{"compound": "tetragonal Mg5In2Ga", "space_group": "No. 140", "system": "pH: 7", "method": "a Pourbaix diagram (r2SCAN, with tabulated energies of ions and oxides)", "driving force to decompose in water at pH 7 and 0 V [eV per atom]": 2.90, "share of its atoms other than O and H that dissolve or leave as gas at pH 7 and 0 V [%]": 62, "volume of the solids with oxygen that it turns into at pH 7 and 0 V, over its own": 0.9}